C8H11Cl2NPtSe (P-1): theory against experiment

### Volume
| source | value | notes |
|---|---|---|
| expt. | 11.64 Å³/atom | 293 K, diffraction |
| r2SCAN+rVV10 | 11.13 Å³/atom | calculated |